Calculations on Ag₄SeF₂ (P2/m, no. 10) with MS-B86bl (remark: doubtful: it includes the strain energy of another functional's geometry) yield a formation energy of -0.46 eV/atom.
Calculations on UPd₂Si₂ (I4/mmm, no. 139) ((001) in-plane biaxial strain of +2.4%) with MS1 yield a volume of 16.7 Å³/atom. Experiment gives unstrained UPd2Si2 (I4/mmm) a volume of 17.67 Å³/atom (diffraction).
With HSE12, we obtain for Zr4GaSi (I422) (at 1.5 GPa) a volume of 19.6 Å³/atom.
Calculations on Fe₃Co₂Al₃ (R3m, no. 160) with EAM (force field) yield a lowest optical phonon at the zone centre (negative if imaginary) of 127.9 cm⁻¹.
Calculations on Cd₃BeS₂Te₂ (Pm, no. 6) with PBEsol yield a hole mass (harmonic mean over directions) of 0.225 m_e.
With PBEsol, we obtain for Sr3Al2In4 (C2/m) (remark: doubtful) a volume of 28.0 Å³/atom.
Calculations on Be₂SnSiPAs₃ (P1, no. 1) with PET-OMat-S (machine-learned potential) yield a formation energy of -0.21 eV/atom.
Calculations on ordered Si₀.₅Ge₀.₅ (P4̄m2, no. 115) ((100) in-plane biaxial strain of +1.5%) with r²SCAN yield a calculated band gap of 0.51 eV. In the lab, Si0.5Ge0.5 (alloy, amorphous) shows an optical gap of 1.43 eV (film, hydrogenated a-Si,Ge:H, about 50 at.% Ge, magnetron sputtered, Tauc plot).